KNb3O8 (space group #63); vdW-DF3-opt2; a: 3.806 Å; unit cell dimension b: 21.223 Å; unit-cell parameter c: 8.941 Å; vs measured: a = 3.799, b = 21.16, c = 8.903 Å (diffraction, on the paper's own axes)
MgCu2-type GdAl2; LAK; a: 7.934 Å; vs measured: a = 7.9 Å (powder)
cubic GaMo4S8; DFT (PBEsol); a: 9.665 Å; vs measured: a = 9.74 Å (diffraction)
farringtonite Mg3(PO4)2 (space group #14); SCAN; a: 5.067 Å; unit cell dimension b: 8.166 Å; unit-cell parameter c: 8.810 Å; angle β between lattice vectors a and c: 120.88 degrees; vs measured: a = 10.215, b = 4.739, c = 5.907 Å (chopinite (Mg-sarcopside), Mg3(PO4)2-II, 298 K, P21/a setting, powder XRD, on the paper's own axes)
α-WB; r²SCAN0; a: 3.113 Å; unit-cell parameter c: 16.826 Å; vs measured: a = 3.115, c = 16.93 Å (α, MoB type)
PrB6 (space group #221); vdW-DF3-opt2; a: 4.129 Å; vs measured: a = 4.121 Å (CaB6 type)
YNiAl2 (space group Cmcm); revTPSS; a: 4.018 Å; unit cell dimension b: 10.188 Å; unit-cell parameter c: 6.820 Å
wolframite-type MgWO4 (space group P2/c); r2SCAN meta-GGA; a: 4.690 Å; unit cell dimension b: 5.692 Å; unit-cell parameter c: 4.930 Å; vs measured: a = 4.689, b = 5.675, c = 4.929 Å (on the paper's own axes)